- BAlP2 (R3m): LDA volume 15.5 Å³/atom
- LuAuGe (P6_3mc), +3% biaxial strain in the (0001) plane: PET-OMAD-S (machine-learned potential) volume 20.3 Å³/atom; vs experiment: unstrained LuAuGe (P63mc): volume = 19.68 Å³/atom (diffraction)
- T2-MgAl2C2, -0.8% biaxial strain in the (11-20) plane: PBEsol volume 11.2 Å³/atom; vs experiment: unstrained MgAl2C2 (P-3m1): volume = 11.49 Å³/atom (298 K, diffraction)
- cubic rubidium telluride, -2% uniaxial strain along [001]: PBEsol volume 49.5 Å³/atom
- B2 TiRu (Pm-3m), -0.5% biaxial strain in the (001) plane: PBE volume 14.5 Å³/atom; vs experiment: unstrained TiRu (Pm-3m): volume = 14.47 Å³/atom (diffraction)
- ScGaN2 (P3m1): PET-OMat-S (machine-learned potential) volume 13.2 Å³/atom
- L12 zirconium trialuminide (Pm-3m): PBE volume 17.3 Å³/atom; vs experiment: ZrAl3 (I4/mmm): volume = 17.34 Å³/atom (diffraction)
- CaZn2P2 (P-3m1): PET-OMAD-S (machine-learned potential) volume 18.5 Å³/atom; vs experiment: volume = 19.31 Å³/atom (diffraction)
- HfSiC2 (R3m), -1% uniaxial strain along [0001]: MACE-MPA-0 (machine-learned potential) volume 13.4 Å³/atom
- rock-salt titanium mononitride (Fm-3m): LDA volume 9.1 Å³/atom; vs experiment: volume = 9.49 Å³/atom (diffraction)
- α-titanium: PBEsol volume 16.6 Å³/atom; vs experiment: volume = 17.64 Å³/atom (diffraction)
- Al2PAs (P-4m2), -1% biaxial strain in the (001) plane: r2SCAN volume 21.4 Å³/atom
- BaAlGeH (P3m1): PBEsol volume 20.7 Å³/atom; vs experiment: volume = 21.32 Å³/atom (300 K, diffraction)
- Ga2AlP2N (Cm): PBEsol volume 16.7 Å³/atom
- AlBN2 (P-4m2): PET-MAD-S 1.6 (machine-learned potential) volume 8.0 Å³/atom
- NiAs-type SnCu: rev-vdW-DF2 volume 19.3 Å³/atom; vs experiment: volume = 19.33 Å³/atom (diffraction)
- w-indium(III) nitride, +3.6% biaxial strain in the (0001) plane: PBE volume 16.8 Å³/atom; vs experiment: unstrained InN (P63mc): volume = 15.39 Å³/atom (diffraction)
- Rb3KF4 (Pm-3m): rSCAN volume 21.3 Å³/atom
- Ti2InC MAX phase, at 2.5 GPa: PBEsol volume 14.4 Å³/atom
- δ-titanium dihydride, -4.5% biaxial strain in the (001) plane: MACE-MPA-0 (machine-learned potential) volume 6.8 Å³/atom; vs experiment: unstrained TiH2 (Fm-3m): volume = 7.42 Å³/atom (diffraction)
- ScInN2 (R-3m): MACE-MPA-0 (machine-learned potential) volume 12.2 Å³/atom
- GaBP2 (P-4m2): PET-OMAD-S (machine-learned potential) volume 15.4 Å³/atom
- CSi2 (P3m1): GFN1-xTB (tight binding) volume 14.3 Å³/atom
- RhAl3 (Pm-3m): PBE volume 14.5 Å³/atom